Calculated properties

At the HSEsol level, Ag4Zn7In4SnTe16 [No. 82] shows a density of 5.83 g/cc and a ΔE vs. competing phases of 47 meV/atom. According to SCAN, lutetia (Lu2O3) [No. 206] has a density of 9.52 g/cc. In experiments on Lu2O3 (Ia-3), the density is 9.41 g/cm³ (cubic, 298 K). According to r2SCAN, silver thioantimonite (Ag3SbS3) [No. 19] has an atomic volume of 24 Å^3/atom. As measured, Ag3SbS3 (R3c) has a volume of 21.94 Å³/atom (diffraction). At the r2SCAN level, Y2Ru2Si2C [No. 12] shows a heat of formation of -0.8 eV/atom. At the G0W0@r²SCAN level, GeSi7 [No. 215] shows a theoretical smallest vertical QP gap minus fundamental QP gap (G₀W₀ without e–h interaction) of 0.00 eV. According to r2SCAN, BaMg4Si2 [No. 136] has an atomic volume of 24 Å^3/atom. At the HSE06 level, Fe-langasite Ba3Fe3TaSi2O14 (remark: the magnetic order is undecided) shows a largest atomic magnetic moment of 3.84 μB, a saturation magnetisation μ_0M_s of 0.17 T and an energy advantage of parallel spin alignment over the best alternative arrangement of -16 meV per magnetic atom. At the r2SCAN level, the (010) surface of Hf3V2Ga6 [Pmmn] shows a surface energy σ of 1.9 J/m². At the RPA, on RPBE's structures level, the (110) surface of Pd2PtCu [Cmmm] shows a H adsorption energy (RPA) of -0.57 eV, a CO adsorption energy (RPA) of -1.36 eV and an adsorption energy difference (H minus CO) in the random phase approximation of 0.79 eV. At the r2SCAN level, ScPt [No. 62] shows a heat of formation of -1.3 eV/atom. In experiments on ScPt (phase not stated), the formation enthalpy is -209.6 kJ/mol (298 K, high temperature calorimetry). At the r2SCAN level, Ag2Zn(CO3)2(01-18) [No. 148] shows an ionisation energy of 5.6 eV. According to r2SCAN, Ba4Ru6O19 [No. 197] has a G of 49 GPa and an E of 129 GPa. At the the study of a defect (r²SCAN+rVV10, against HSE06's band edges) level, interstitial Ag in CdGaSbTe [R3m] shows a defect formation energy for a midgap Fermi level, minimized over the allowed atomic chemical potentials of 0.93 eV and a midgap interstitial formation energy E_form relative to the elemental phase of 0.93 eV. At the RPBE level, PtTl(20-21) [No. 194] shows a work function of 4.2 eV. According to DD-RSH-CAM with spin-orbit coupling, CaGe4O9 [P321] has a theoretical DD-RSH-CAM minimum direct gap minus fundamental gap of 0.06 eV. At the r²SCAN+rVV10 level, CaBi2O4 [C2/m] shows a theoretical smallest direct band-gap energy Eg,dir of 3.24 eV. According to r²SCAN+rVV10, Ta2Te3 [No. 194] (non-spin-polarized) has a heat of formation of -0.3 eV/atom. According to HSE06, La4AgO7 [No. 2] has a theoretical smallest direct band-gap energy Eg,dir of 1.56 eV, a density of 6.75 g/cc and a ΔE vs. competing phases of 43 meV/atom. At the r2SCAN level, Fe3AlSi2 [No. 164] shows a total magnetic moment per atom of 0.0 μ_B/atom. At the r2SCAN level, Tl2ZnSnTe4(321) [No. 121] shows a surface energy σ of 0.2 J/m². At the r2SCAN level, Hf8C3N2(221) [No. 12] (remark: on (221), with the saddle 0.12 eV below the gas) shows a r2SCAN E_act for surface dissociation of H2 (gas-phase initial state) of 0 eV. According to r2SCAN, Zr3TaN2(110) [No. 63] has a surface energy σ of 2.4 J/m². At the r²SCAN+rVV10 level, Ba2HgI6 [No. 14] shows an atomic volume of 41 Å^3/atom. At the r2SCAN level, the (110) surface of Mn5Co3 [Im-3m] shows a surface energy σ of 2.2 J/m². At the HSEsol level, CuAu-ordered InGaP2 [P-4m2] shows an atomic volume of 22 Å^3/atom. At the HSE06 level, smithsonite (ZnCO3) [R-3c] shows a total magnetic moment per atom of 0.0 μ_B/atom. At the r2SCAN level, GdFe2Si2 [No. 139] shows a density of 6.84 g/cc, a ΔE vs. competing phases of -49 meV/atom, a cohesion energy of 5.08 eV/atom and a Fermi-level density of states of 0.27 per eV per atom. According to r2SCAN, Ho3PdGe3 [No. 12] has an elongation of the Wulff shape of 1.1, a flatness of the Wulff polyhedron of 1.133, a proportion of the equilibrium particle surface occupied by the dominant facet type of 22 %, an average surface energy of the equilibrium crystal shape of 1.23 J/m², an energy of formation of a 5 nm nanocrystal of -0.800 eV/atom and an equilibrium morphology sphericity of 0.93. At the r2SCAN level, lithium zirconium nitride (Li2ZrN2) [No. 164] shows a G of 122 GPa and an E of 285 GPa. At the HSE06 level, tin(II) metaphosphate (SnP2O6) [No. 61] shows a theoretical VBM–CBM gap of 4.9 eV. According to LDA, CaRh2Ge2 [No. 139] has an atomic volume of 17 Å^3/atom. At the DD-RSH-CAM level, Sc2(HPO3)3 [Pnma] shows a theoretical DD-RSH-CAM minimum direct gap minus fundamental gap of 0.01 eV.